Simulation summary

| crystal | space group | case | theory | theoretical energy gap [eV] | expt. |
|---|---|---|---|---|---|
| zincblende CdTe | - | (110) facet, 7.0 Å thick film | LAK | 1.82 | bulk CdTe (zincblende, F-43m): band gap = 1.56 eV (300 K) |
| CaFe2P2 | I4/mmm | (100) surface, 5.7 Å film | PBEsol | 0.00 | - |
| PbZrBa2O6 | #123 | - | HSE06@PBE | 1.60 | - |
| SnGe2STe2 | #8 | (010) facet, 8.4 Å thick film | PW91 | 0.80 | - |
| Mg2GeSiO6 | Cc | - | PBE | 3.69 | - |
| Li3N | P6/mmm | (10-10) surface, 15.6 Å film | HSE06@PBE | 1.87 | bulk Li3N (hexagonal alpha-Li3N, P6/mmm): band gap = 2.18 eV (single crystal, optical measurement) |
| α-cristobalite-like CO2 | P41212 | (001) surface, 5.6 Å film | HSE06 | 7.51 | - |
| corundum-type In2O3 | R-3c | (0001) surface, 9.7 Å film | PBE+D3(BJ) | 1.43 | bulk In2O3 (corundum (α), R-3c): optical gap = 3.7 eV |
| HfCo2Si2 | #139 | - | SCAN | 0.00 | - |
| LuCsS2 | #166 | - | r2SCAN | 2.43 | - |
| BiMgK | #129 | (100) facet, 4.9 Å thick film | PBE | 0.78 | bulk BiMgK (P4/nmm): band gap = 0.02 eV (single crystal, 5.2 K, scanning tunnelling spectroscopy) |
| LiCsTeO4 | #82 | - | PBE+D3(BJ) | 2.93 | - |